{"compound": "ordered Hf₀.₅Ti₀.₅CuGe₂", "space_group": "No. 99", "method": "r2SCAN", "cell parameter a [Å]": 3.724, "unit-cell parameter c [Å]": 8.936}
{"compound": "Co₃GaZr₈", "space_group": "No. 89", "method": "r2SCAN", "v_t (polycrystal) [km/s]": 1.658, "θ_D from elastic constants [K]": 210.8}
{"compound": "La3Ti4O12", "space_group": "Amm2", "system": "neutral Ti-on-La antisite (site 2 of 3), 38-atom cell, from the pure elements", "method": "SOGGA", "remark": "doubtful: it includes the strain energy of another functional's geometry", "E_form [eV]": 4.05}
{"compound": "(110) ordered Zr₀.₅Ti₀.₅O₂ surface", "space_group": "No. 109", "system": "9.4 Å film", "method": "HSEsol", "calculated smallest direct gap [eV]": 4.658, "expt.": "bulk Zr0.5Ti0.5O2 (alloy, Pbcn): band gap = 3.65 eV (diffuse reflectance at room temperature)"}
{"compound": "ordered Si₀.₅Ge₀.₅", "space_group": "No. 187", "system": "As incorporated on the Ge sublattice (site 1 of 3), 1 in 24", "method": "B3PW91", "remark": "doubtful", "total spin moment m_s of the cell [Bohr magnetons]": 0.500, "maximum local spin moment [Bohr magnetons]": 0.010}
{"compound": "ZnCdMgTe₃", "system": "(010) slab, about 9 Å thick (on the ordered crystal's own axes), with S for the outermost Te", "method": "PBEsol", "conduction band minimum below the vacuum level [eV]": 4.19}
{"compound": "(100) HfSc₂P₂ surface", "space_group": "No. 127", "system": "13.8 Å film", "method": "HSE06", "electron work function [eV]": 3.91}
{"compound": "Zr₂ScP", "space_group": "No. 63", "method": "PET-MAD-S 1.6 (machine-learned potential)", "formation energy per atom [eV atom⁻¹]": -0.91}
{"compound": "Sn₃Pb₃SSe₅", "space_group": "No. 156", "system": "neutral Sn-site vacancy (site 2 of 3), 36-atom cell", "method": "r2SCAN", "average displacement of first-nearest-neighbor atoms away from the defect site [Å]": 0.168, "maximum change in position of a host atom [Å]": 0.330}
{"compound": "ordered Sn₀.₀₆₂₅Si₀.₄₃₇₅Ge₀.₅", "space_group": "No. 115", "system": "B incorporated on the Si sublattice (site 3 of 4), 1 in 14", "method": "r2SCAN", "cell parameter a [Å]": 3.920, "unit-cell parameter c [Å]": 22.48, "mean dopant–neighbour distance over the 4 closest atoms [Å]": 2.147, "relative change in volume per atom [%]": -2.494}
{"compound": "(100) RhIr₂Fe surface", "space_group": "No. 139", "system": "5.7 Å film", "method": "r2SCAN", "average nearest-neighbor distance [Å]": 2.624, "z_max − z_min of the slab's atomic positions [Å]": 3.747, "minimum distance between any two atoms [Å]": 2.610}
{"compound": "CdHgS2", "space_group": "R-3m", "system": "(10-10) surface, 4.7 Å film", "method": "HSE06", "electron work function [eV]": 5.27}
{"compound": "Ir₅Ta₄Hf", "space_group": "No. 123", "method": "HSEsol", "density of electronic states g(E) within roughly 0.2 eV on either side of the Fermi level [states/eV per atom]": 0.601}
{"compound": "Na2MnSiSe4", "space_group": "P-4", "method": "LDA", "calculated largest energy gap near the Fermi level [eV]": 1.388, "calculated energy gap between occupied and unoccupied states [eV]": 1.388}
{"compound": "ZrCo₂Si₂", "space_group": "No. 139", "system": "Mn incorporated on the Si sublattice, 1 in 10", "method": "r2SCAN", "cell parameter a [Å]": 3.739, "unit-cell parameter c [Å]": 9.604, "mean dopant–neighbour distance over the 5 closest atoms [Å]": 2.300, "relative change in volume per atom [%]": 1.105}
{"compound": "Hg₃BeSe₂Te₂", "space_group": "No. 25", "system": "Br incorporated on the Se sublattice (next to 4 Hg), 1 in 8", "method": "HSE06", "remark": "doubtful: it includes the strain energy of another functional's geometry", "ΔE_sub [eV]": 0.48}
{"compound": "Zr2Co", "space_group": "I4/mcm", "method": "r2SCAN", "formation energy per atom [eV atom⁻¹]": -0.19, "expt.": "formation enthalpy = -0.2736 eV/atom (298 K, direct synthesis calorimetry)"}
{"compound": "Ca2Zn3Ga4Sn", "space_group": "P-4m2", "system": "neutral Zn vacancy (8-fold site), 30-atom cell", "method": "HSE06", "density of electronic states g(E) within roughly 0.4 eV on either side of the Fermi level [states/eV per atom]": 0.219}
{"compound": "Sn₂Sr₃GeF₁₈", "space_group": "No. 71", "method": "PBEsol", "formation energy per atom [eV atom⁻¹]": -3.08}
{"compound": "Si7C", "space_group": "Pm", "system": "As substituting for Si (site 2 of 7), 1 in 28", "method": "OFR2", "remark": "doubtful: it includes the strain energy of another functional's geometry", "ΔE_sub [eV]": 0.66}
{"compound": "IrMn₃", "space_group": "No. 225", "method": "r2SCAN", "density of electronic states g(E) within roughly 0.4 eV on either side of the Fermi level [states/eV per atom]": 0.591, "spin polarisation near the Fermi level [%]": 30.17, "maximum local spin moment [Bohr magnetons]": 3.983, "expt.": "IrMn3 (L12 (AuCu3 type), Pm-3m): ordered moment = 2.6 μB (for Mn)"}
{"compound": "KMnCl3", "space_group": "P21/m", "method": "PBEsol", "remark": "not the ground state", "minimum optical phonon frequency ω_min at the Γ point (imaginary modes negative) [cm^-1]": 42.18}
{"compound": "EuFe2P2", "space_group": "I4/mmm", "method": "r2SCAN", "remark": "doubtful: it relaxed to a cell whose proportions differ from the given one's by over 8%", "calculated VBM–CBM gap [eV]": 0.00, "expt.": "band gap = 0 eV (metallic, no gap)"}
{"compound": "platinous sulfide", "space_group": "No. 84", "system": "Mo incorporated on the Pt sublattice (site 3 of 3), 1 in 16", "method": "PBEsol", "total spin moment m_s of the cell [Bohr magnetons]": 3.926, "maximum local spin moment [Bohr magnetons]": 2.145}